1. rhombohedral ordered Ca₂AgIn₀.₅Ga₀.₅ (112̄0) (R3̄m), 5.2 Å film: PBEsol (remark: doubtful) average DOS within approximately ±0.2 eV of the Fermi level 0.714 states/eV per atom
2. orthorhombic MgCo₂P₂ (Fmmm): HSE06 average volume per atom 12.3 A^3/atom
3. YCo2AlC (Cmcm): LDA computed energy band gap 0.00 eV
4. β-Li₃TaO₄ (C2/c), Nb atom occupying a Ta lattice site, 1 in 4: r²SCAN+D3(BJ)-ATM computed largest eigenvalue gap in the neighborhood of the Fermi level 4.767 eV, computed highest occupied to lowest unoccupied eigenvalue gap 4.767 eV [experimental value: undoped Li3TaO4 (C2/c): smallest direct gap = 4.85 eV (diffuse reflectance)]